When orthorhombic Mn$_{6}$GaAl (Cmmm) (ε$_{biax}$ = +0.8% in the (001) plane) is calculated with PBEsol, the density of states within about 0.2 eV of the Fermi level is 0.923 states/eV per atom, the spin polarisation near the Fermi level is -49.29 %, the largest spin moment on one atom is 2.559 μB, the energy relative to the unstrained cell is 1.245 meV/atom and the mean in-plane stress, positive in tension is 2.410 GPa.
We ran PET-OMAD-S (machine-learned potential) on CsC8 (Fddd) and found that its volume is 13.9 Å³/atom.
We ran r2SCAN on monoclinic ZrNbRu$_{2}$Si$_{2}$ (Pm) (under 4 GPa) and found that its longest distance from Nb to its first shell of neighbours is 3.393 Å and its change in volume is -1.718 %.
We ran PBE on tetragonal HfO$_{2}$ (+1.5% shear deformation between [100] and [001]) and found that its lowest optical phonon at the zone centre (negative if imaginary) is 44.59 cm⁻¹.
When alpha-CsSb (P2$_{1}$2$_{1}$2$_{1}$) is calculated with PBEsol, the calculated smallest direct gap is 0.550 eV. When it is measured, the band gap is 0.8 eV.
When tetragonal Ti$_{2}$ZrCN$_{2}$ (I4/mmm) (ε$_{biax}$ = -3% in the (110) plane) is calculated with r2SCAN, the lattice constant a is 3.126 Å, the lattice constant c is 12.67 Å, the density is 6.096 g/cm³, the mean distance to the nearest neighbour is 2.058 Å, the shortest distance from Zr to its first shell of neighbours is 2.160 Å and the longest distance from Zr to its first shell of neighbours is 2.260 Å.
We ran LDA on cubic Co$_{2}$RuSi (Fm$\bar{3}$m) (remark: doubtful: the cell is unstable against strain in DFT) and found that its elastic constant C11 is 120.0 GPa, its elastic constant C12 is 336.5 GPa and its elastic constant C44 is -329.3 GPa.
When cubic W$_{2}$Co$_{9}$Ni$_{12}$B$_{6}$ (Fm$\bar{3}$m) is calculated with PBE, the lattice constant a is 10.45 Å.
When tetragonal Ba$_{3}$Sn$_{2}$TiO$_{9}$ (P4/mmm) (ε$_{biax}$ = -1.6% in the (100) plane) is calculated with PET-MAD-S 1.6+D3(BJ) (machine-learned potential), the volume is 13.3 Å³/atom.
When monoclinic Pt$_{2}$PdNiSi$_{4}$ (Pm) is calculated with PBE, the density of states within about 0.2 eV of the Fermi level is 0.303 states/eV per atom.
We ran PET-OMat-S (machine-learned potential) on trigonal AuCuSnBi (P3m1) and found that its bulk modulus is 70 GPa.
We ran HSE06@PBE on monoclinic SnSi$_{6}$Ge$_{7}$ (C2) (ε$_{biax}$ = +0.5% in the (100) plane) and found that its calculated band gap is 0.97 eV.
When alpha-AgAlO$_{2}$ is calculated with LDA, the static dielectric constant is 10.5.
When rhombohedral Mo$_{3}$Cr$_{3}$Ge$_{2}$ (R32) is calculated with PBE, the volume is 13.8 Å³/atom.
We ran PBE on Co2Ir2NiCu3 (P1) (-0.8% biaxial strain in the (001) plane) and found that its longest distance from Co to its first shell of neighbours is 2.683 Å and its strain normal to the (001) plane is 0.553 %.
When wurtzite AlN (under 12 GPa) is calculated with PBEsol, the calculated band gap is 4.41 eV. Experimentally, AlN (2H, P63mc) at ambient pressure has a band gap of 6.2 eV (300 K).
When trigonal HfZr$_{3}$N$_{4}$ (P$\bar{3}$m1) (P$\bar{3}$m1 ordered phase, 12% dissimilar pairs) is calculated with PBEsol, the density of states within about 0.4 eV of the Fermi level is 0.259 states/eV per atom and the energy relative to the P-3m1 order with 25% unlike pairs is 0.650 meV/atom.
When La2FeTiS6 (Fm-3m) (at 3 GPa) is calculated with r2SCAN, the volume is 19.1 Å³/atom.
We ran SevenNet-l3i5 (machine-learned potential) on CdSnSb2 (R3m) (-4.5% biaxial strain in the (0001) plane) and found that its energy relative to the unstrained cell is 20.80 meV/atom and its mean in-plane stress, positive in tension is -2.082 GPa.
We ran GW (G0W0@PBE) on antifluorite Mg$_{2}$C and found that its calculated band gap is 1.25 eV.
We ran HSE06@PBE on MgHgZn2S4 (P3m1) (+2.4% biaxial strain in the (0001) plane, other dimensions held) and found that its calculated band gap is 1.79 eV.
We ran PBE on an atomically thin sheet of Hf$_{2}$Zr$_{3}$S$_{10}$ (+2.4% equibiaxial in-plane strain) and found that its lowest optical phonon at the zone centre (negative if imaginary) is 28.67 cm⁻¹.
When hexagonal AuScO$_{2}$ (P6$_{3}$/mmc) (ε$_{biax}$ = -1.5% in the (0001) plane) is calculated with revPBE, the hole mass (harmonic mean over directions) is 0.752 m_e, the energy relative to the unstrained cell is 4.234 meV/atom and the mean in-plane stress, positive in tension is -3.187 GPa.
When monoclinic WVO$_{4}$ (P2$_{1}$/c) (ferromagnetic order) is calculated with PBE+U, the density of states within about 0.4 eV of the Fermi level is 0.380 states/eV per atom, the spin polarisation near the Fermi level is -2.90 % and the largest spin moment on one atom is 1.899 μB.
When trigonal Zr$_{3}$CN$_{2}$ (P$\bar{3}$m1) ((11$\bar{2}$0) plane strained biaxially by +1.5%, remaining dimensions unchanged) is calculated with PBEsol, the mean distance to the nearest neighbour is 2.298 Å, the shortest distance from N to its first shell of neighbours is 2.288 Å and the longest distance from N to its first shell of neighbours is 2.369 Å.
When monoclinic Mo$_{4}$Se$_{3}$Te$_{5}$ (Pm) (uniaxial strain ∥ [010]: +3%, transverse dimensions constant) is calculated with rVV10, the mean distance to the nearest neighbour is 2.708 Å, the shortest distance from Te to its first shell of neighbours is 2.741 Å and the longest distance from Te to its first shell of neighbours is 2.849 Å.
When Au4C3 (R-3m) (at 5 GPa) is calculated with PBEsol, the volume is 13.6 Å³/atom.
When hexagonal SiGe (P6$_{3}$/mmc) is calculated with LDA (remark: doubtful: it includes the strain energy of another functional's geometry), the energy relative to the Cm structure is 272.2 meV/atom.
When Fe3NiSb3As5 (Pm) is calculated with AM05 (remark: doubtful: the average over energy may be far from the value at the Fermi level itself, and can even change the other way), the density of states within about 0.4 eV of the Fermi level is 0.487 states/eV per atom.
When In3AlSbN3 (Pmm2) is calculated with PET-MAD-S 1.6 (machine-learned potential), the formation energy is -0.09 eV/atom.
When HgZn5Te6 (Cm) (-1% biaxial strain in the (100) plane) is calculated with PET-MAD-S 1.6+D3(BJ) (machine-learned potential), the volume is 28.6 Å³/atom.
We ran CHGNet 0.3.0 (machine-learned potential) on orthorhombic HfSiO$_{4}$ (Cmmm) and found that its volume is 10.3 Å³/atom. In the lab, HfSiO4 (I41/amd) shows a volume of 10.73 Å³/atom (diffraction).